Simulation summary

rVV10 gives monoclinic Zr₂S₂SeTe (Cm, monoclinic) (remark: doubtful: it relaxed to a cell whose proportions differ from the given one's by over 8%) a cell volume per atom of 25.9 Å³/atom.

GGA-PBEsol gives trigonal GaAl₅SbAs₅ (P3m1, trigonal) (-4.5% (0001) biaxial strain) a cell volume per atom of 22.2 Å³/atom.

HSE predicts that trigonal Sc₃Zn₂Ga (P3̄m1, trigonal) (+0.8% (0001) biaxial strain) has a cell volume per atom of 19.0 Å³/atom.

MACE-MPA-0+D3(BJ) (machine-learned potential) predicts that triclinic selenium oxydifluoride (P1, triclinic) has a cell volume per atom of 17.7 Å³/atom. When SeOF2 (Pca21) is measured, the volume is 16.44 Å³/atom (diffraction).

HSE gives CoPdGe4 (R-3m) (-2% biaxial strain in the (0001) plane) a cell volume per atom of 15.8 Å³/atom.

LDA predicts that tetragonal Pd₅AgSe (P4/mmm, tetragonal) has a cell volume per atom of 15.4 Å³/atom.

r2SCAN+D3(BJ) predicts that orthorhombic bismuth selenochloride (Pmmn, orthorhombic) has a cell volume per atom of 29.8 Å³/atom.

rMS-RPBEl gives monoclinic RbNa₂Sc₃S₆ (Cm, monoclinic) a cell volume per atom of 23.1 Å³/atom.

r²SCAN predicts that MgTe (Fm-3m) has a cell volume per atom of 26.3 Å³/atom. Measurements on MgTe (P63mc) find a volume of 33.00 Å³/atom (diffraction).

HISS predicts that tetragonal Ti₅W (P4/mmm, tetragonal) has a cell volume per atom of 17.0 Å³/atom.

PET-OMat-S (machine-learned potential) gives cubic tetranickel nitride (Pm3̄m, cubic) a cell volume per atom of 10.3 Å³/atom.

LDA gives rhombohedral Cs₃Ag₃Sb₂ (R3̄m, rhombohedral) a cell volume per atom of 34.2 Å³/atom.